DFT results

Ga2NAs in P-4m2, neutral Ga-on-As antisite, 32-atom cell
functional: PBEsol
avg. 1NN radial relaxation around the defect (+ outward, − inward): 0.075 Å
maximum host-atom displacement Δr_max: 0.308 Å

Sc3Al2N5 in C2/m
functional: SevenNet-0+D3(BJ) (machine-learned potential)
Hill shear modulus: 127.8 GPa
E_VRH: 331.5 GPa

ordered Hf0.5Ti0.5N in P2/m
functional: PBE
remark: doubtful: it includes the strain energy of another functional's geometry
formation energy: -1.70 eV per atom

Nb2C in Pnma, (100) surface, 10.9 Å film
functional: PBEsol
density of states within about 0.2 eV of the Fermi energy: 0.726 states/eV per atom

(110) SiO2 surface in I-4, 6.3 Å film
functional: HSE06@PBE
calculated energy band gap: 5.34 eV
experimental value: bulk SiO2 (phase not stated): band gap = 9.0 eV (indirect)

ordered SrS0.25Se0.75 in R-3m, P_S, 1 in 4
functional: PBE
net spin magnetic moment per cell: 1 μB
maximum atom-resolved spin moment: 0.293 μB

(010) AlBNAs surface in Cm, 6.6 Å film
functional: LDA
CBM depth below vacuum: 4.30 eV

A15 AuTa3
functional: PBEsol
a: 5.172 Å
experimental value: a = 5.222 Å (Cr3Si type)

Ru-Pt compound RuPt2 in Immm, neutral Pt_Ru, 27-atom cell
functional: PBE
density of states within about 0.4 eV of the Fermi energy: 1.442 states/eV per atom

scandium tantalum oxide ScTaO4 in Pc
functional: PBEsol
atomic volume: 10.7 Å^3/atom

SnPbSSe in R3m, Bi_Sn, 1 in 7
functional: BLYP
remark: doubtful: it includes the strain energy of another functional's geometry
substitutional energy: 0.94 eV

tungsten sulfide WS2 in P6_3/mmc
functional: optB88-vdW
calculated energy band gap: 0.88 eV
experimental value: band gap = 1.4 eV (layered van der Waals crystal, 300 K, ionic liquid-gated ambipolar transistor transfer curves)

InGa3Al2N6 in P3m1, Ge substituting for N (site 3 of 6), 1 in 18
functional: HSE06+D3(BJ)
remark: doubtful: differences from other cells or methods may come from unequal k-meshes, smearings or other settings
calculated largest Eg near the Fermi energy: 0.727 eV
net spin magnetic moment per cell: 0.013 μB
maximum atom-resolved spin moment: 0.002 μB

tungsten rhenium sulfide WReS4 in Cm, two-dimensional (2D) nanosheet, 2 layers
functional: LDA
calculated energy band gap: 0.00 eV

(11-20) WC-type TaC surface in P-6m2, 6.0 Å film
functional: PBEsol
surface formation energy: 2.84 J/m^2
experimental value: TaC (phase not stated): mean surface energy = 1.29 J/m² (1373 K)

m-HfO2, neutral V_O (3-fold site), 24-atom cell
functional: r2SCAN
calculated largest Eg near the Fermi energy: 2.951 eV
calculated energy gap between occupied and unoccupied states: 1.313 eV
experimental value: undoped HfO2 (monoclinic, P21/c): band gap = 5.8 eV

calcium silver phosphide CaAgP in P-62m
functional: PBEsol
calculated energy gap between occupied and unoccupied states: 0.088 eV

SnTiZrSiO8 in I-4m2
functional: mBJ
hole effective mass (harmonic mean over directions): 4.591 m_0

MoSeTe in P-6m2, neutral V_Mo (next to 6 Te), 24-atom cell
functional: rev-vdW-DF2
avg. 1NN radial relaxation around the defect (+ outward, − inward): -0.097 Å
maximum host-atom displacement Δr_max: 0.106 Å

Mg4Na4SbP3 in Cm
functional: AM05
remark: doubtful: it includes the strain energy of another functional's geometry
energy of mixing ΔE_mix (reference states: NaMgP and NaMgSb, both in space group P63mc): 20.40 meV/atom

ordered Sb2Se0.5Te2.5 in P1, neutral Sb_Te (site 1 of 5), 30-atom cell
functional: PBE+D3(BJ)
calculated energy gap between occupied and unoccupied states: 0.000 eV

B2 AlRu in Pm-3m, (110) surface, 10.5 Å film
functional: LDA
electron work function: 4.97 eV

Hf2Ge3SiN8 in R-3m
functional: HSE06@PBE
calculated energy band gap: 3.16 eV

PtSeTe in P3m1, P_Te, 1 in 9
functional: PBEsol
a: 3.886 Å
cell parameter along the c axis: 4.949 Å
average of the 3 shortest interatomic distances from the doping site: 2.403 Å
relative change in mean atomic volume: -1.458 %